Calculated properties

Formula & Symmetry & System & experimental value & Method & Remark & Result \\
\hline
matlockite PbFCl & - & - & volume 20.32 Å³/atom (diffraction) & r2SCAN & - & volume 20 Å³/atom \\
antiperovskite Ca$_3$SnO & #221 & - & volume 22.59 Å³/atom (diffraction) & LDA & - & volume 21 Å³/atom \\
NiCO$_3$ (nickel(II) carbonate) & #167 & - & ordered moment 1.9 μB (for Ni, at 4.5 K, by neutron diffraction, on a powder) & r2SCAN & not the ground state & largest spin moment on one atom 1.704 μB \\
GaAl$_2$N$_3$ & #119 & - & GaAl2N3 (alloy, P63mc): band gap 4.87 eV (film, optical transmittance and reflectance) & PBE+D3(BJ) & - & calculated smallest direct gap 3.092 eV \\
cubic SrTiO3 & Pm-3m & +2.25% shear strain between [110] and [001] & unstrained SrTiO3 (perovskite, Pm-3m): band gap 3.27 eV & GW (G0W0@LDA) & - & calculated band gap 3.3 eV \\
ordered Zr$_{0.5}$Ti$_{0.5}$O$_2$ & #115 & under an applied pressure of 20 GPa & Zr0.5Ti0.5O2 (alloy, Pbcn) at ambient pressure: band gap 3.65 eV (diffuse reflectance at room temperature) & HSE06 & - & calculated smallest direct gap 4.074 eV \\
NiSe (nickel(II) selenide) & #131 & uniaxial [001] strain of +1.5% & - & r2SCAN & - & calculated band gap 0.0 eV \\
PbZrO3 & Amm2 & -2% biaxial strain in the (001) plane & - & vdW-DF & - & calculated band gap 2.9 eV \\
Mo2SSe3 & P-3m1 & P-3m1 order with 20% unlike pairs & - & PET-OMat-S+D3(BJ) (machine-learned potential) & - & volume 19 Å³/atom \\
RuVO$_3$ & #161 & - & - & PBE & doubtful & largest spin moment on one atom 1.207 μB \\
HfVS4 & - & sheet, +4% biaxial strain in its plane & - & PBEsol & - & work function 6.0 eV \\
LaGdO2S & P3m1 & +3% uniaxial strain along [11-20], other dimensions held & - & PBE & - & largest spin moment on one atom 6.774 μB; energy relative to the unstrained cell 7.890 meV/atom; uniaxial stress, positive in tension 4.620 GPa \\